Simulation summary

At the LAK level, orthorhombic FeSbAs in Pmn21 (+1% biaxial strain in the (001) plane, other dimensions held) shows a calculated minimum vertical band gap of 0.633 eV.
According to AM05, tetragonal hafnium zirconium oxide (Hf3ZrO8) in I-42m has a calculated minimum vertical band gap of 4.440 eV.
According to GLLB-SC, triclinic VAsO5 in P-1 has a calculated minimum vertical band gap of 2.918 eV.
Experimentally, Ga0.75Al0.25As (alloy, F-43m) has a band gap of 1.81 eV (film, 300 K, direct, reflectivity). At the DFT-PBEsol level, Ga3AlAs4 in Pm (+1% biaxial strain in the (001) plane) shows a calculated minimum vertical band gap of 0.605 eV.
At the DFT-PBEsol level, Zr2N2O in P21/m (+1.5% biaxial strain in the (001) plane) shows a calculated minimum vertical band gap of 1.538 eV.
According to PBE0@PBE, hexagonal tungsten nitride (WN2) in P63/mmc has a calculated minimum vertical band gap of 2.850 eV.
At the HSE06@PBE level, BaPTe3 in P21/c shows a calculated minimum vertical band gap of 1.675 eV.
According to GW (G₀W₀@PBE), GeSi5 in P3m1 (at 2 GPa) has a calculated minimum vertical band gap of 1.967 eV.
At the DFT-HSE06 level, tetragonal In5As4Sb in I-4m2 (+0.75% shear strain between [100] and [001]) shows a calculated minimum vertical band gap of 0.293 eV.
As measured, HfO2 (phase not stated) has a smallest direct gap of 5.9 eV. At the r²SCAN+rVV10 level, anatase HfO2 shows a calculated minimum vertical band gap of 5.299 eV.
At the DFT-PBE level, monoclinic scandium aluminum nitride (Sc5AlN6) in C2/m (-2% biaxial strain in the (001) plane) (remark: doubtful: the gap is so narrow that the bands may be crossed or inverted) shows a calculated minimum vertical band gap of 0.123 eV.
Experiment gives unstrained GaSe (P63/mmc) a smallest direct gap of 1.97 eV (powder, diffuse reflectance). At the HSEsol level, β-GaSe (+0.8% biaxial strain in the (0001) plane) shows a calculated minimum vertical band gap of 1.434 eV.
In experiments on AlP (F-43m), the smallest direct gap is 3.6 eV (cubic, 4.2 K, at Γ point). At the HSE06@PBE level, cubic AlP shows a calculated minimum vertical band gap of 3.967 eV.
According to PBE0, monoclinic Pb3Sn3S5Se in Cm (-1.5% biaxial strain in the (001) plane) has a calculated minimum vertical band gap of 0.556 eV.
According to HSE06@PBE, trigonal Zn2SSe in P3m1 (-1% uniaxial strain along [11-20]) has a calculated minimum vertical band gap of 2.357 eV.
According to HSE06+D3(BJ), Al3B5N8 in Pm has a calculated minimum vertical band gap of 3.245 eV.